Computed values

Q: What does MACE-MPA-0 (machine-learned potential) give for InGa₃N₄ [#8]?
A: The shear modulus (VRH average) is 84.06 GPa, the E_Hill is 210.4 GPa, the Poisson's ratio from the Hill-averaged bulk and shear moduli is 0.252, the Vickers hardness (empirical model) is 12.69 GPa, the polycrystalline P-wave velocity is 6.369 km/s and the vt (polycrystal) is 3.670 km/s.

Q: What does SevenNet-0 (machine-learned potential) give for Mn₆PbGe [#187]?
A: The shear modulus (VRH average) is 32.03 GPa, the E_Hill is 89.32 GPa, the elastic constant C11 is 208.6 GPa, the elastic constant C12 is 139.3 GPa, the elastic constant C13 is 103.7 GPa and the elastic constant C33 is 176.5 GPa.

Task: estimate the GGA-PBEsol result for wurtzite gallium mononitride.
Answer: shear modulus (VRH average) 107.2 GPa, E_Hill 270.3 GPa, elastic constant C11 344.4 GPa, elastic constant C12 128.2 GPa and elastic constant C13 92.79 GPa
Experimentally, it has a shear modulus of 123 GPa (isotropic average of measured elastic constants), a Young's modulus of 308 GPa (single crystal), a C11 of 390 GPa (wurtzite), a C12 of 141 GPa (wurtzite, 300 K) and a C13 of 106 GPa (wurtzite, single crystal, bulk).

Task: estimate the MACE-MPA-0 (machine-learned potential) result for Co₂PtCu [#8].
Answer: shear modulus (VRH average) 81.68 GPa, E_Hill 214.5 GPa, Poisson's ratio from the Hill-averaged bulk and shear moduli 0.313, polycrystalline P-wave velocity 4.922 km/s, vt (polycrystal) 2.566 km/s and Debye temperature from elastic constants 367.4 K

Task: estimate the Tersoff (force field) result for hexagonal-diamond germanium.
Answer: shear modulus (VRH average) 58.08 GPa, E_Hill 138.8 GPa, elastic constant C11 156.6 GPa, elastic constant C12 39.39 GPa, elastic constant C13 31.25 GPa and elastic constant C33 164.9 GPa
As measured, Ge (Fd-3m) has a shear modulus of 54.5 GPa (isotropic aggregate from single-crystal elastic constants) and a Young's modulus of 138 GPa.

Q: What does PET-OMat-S+D3(BJ) (machine-learned potential) give for Zr₃Ge₃N₈ [#44]?
A: The shear modulus (VRH average) is 74.39 GPa, the E_Hill is 195.8 GPa, the Poisson's ratio from the Hill-averaged bulk and shear moduli is 0.316, the polycrystalline P-wave velocity is 6.860 km/s, the vt (polycrystal) is 3.559 km/s and the Debye temperature from elastic constants is 515.3 K.

Q: What does optB88-vdW give for BN [P-6m2]?
A: The shear modulus (VRH average) is 96.62 GPa, the E_Hill is 236.2 GPa, the elastic constant C11 is 890.5 GPa, the elastic constant C12 is 198.2 GPa and the elastic constant C13 is -0.38 GPa.
Experiment gives BN (cubic (c-BN), F-43m) a shear modulus of 405 GPa. Experiment gives BN (phase not stated) a Young's modulus of 33.8 GPa (ceramic, 298 K, perpendicular to grain).

Task: estimate the PBE+D3 result for Cs₂PbF₆ [#225].
Answer: shear modulus (VRH average) 5.69 GPa, E_Hill 15.34 GPa, elastic constant C11 23.97 GPa, elastic constant C12 13.20 GPa and elastic constant C44 5.91 GPa